Computed values

With HISS, we obtain for Ti₃Zr₃Ge₂P (P6̄2m, no. 189) a theoretical band gap of 0.00 eV. Calculations on ZrNiCuAl (P63mc) with HSE yield a theoretical band gap of 0.00 eV. With PBEsol+SOC, we obtain for Ir₂RuW (I4̄m2, no. 119) a theoretical band gap of 0.00 eV. With HSE, we obtain for La2CoNiO6 (R-3) a theoretical band gap of 1.15 eV. With r²SCAN+D3(BJ), we obtain for gamma-Ge₃N₄ (Fd3̄m, no. 227) (at 10 GPa) a theoretical band gap of 2.86 eV. With HSE, we obtain for ZnCd₃Se₄ (R3m, no. 160) a theoretical band gap of 1.55 eV. With GGA-PBEsol, we obtain for In2AlN3 (Cmc21) a theoretical band gap of 0.95 eV. With SCAN, we obtain for MgAgZn2 (I4/mmm) a theoretical band gap of 0.00 eV. With QSGW, we obtain for InAlP2 (P3m1) (-0.75% uniaxial strain along [0001]) a theoretical band gap of 2.48 eV. In the lab, Al0.5In0.5P (alloy, F-43m) shows a smallest direct gap of 2.69 eV (film, 5 K). With SCAN, we obtain for ZnSe (Cmc21) a theoretical band gap of 1.82 eV. In experiments on ZnSe (cubic, F-43m), the band gap is 2.67 eV (300 K). With HSE, we obtain for MgO2 (Pa-3) a theoretical band gap of 6.35 eV. Experiment gives MgO2 (Pa-3) an optical gap of 4.41 eV (nanostructure, UV-Vis absorption). Calculations on TaNbRh2In (Cmcm) with r²SCAN+rVV10 yield a theoretical band gap of 0.00 eV.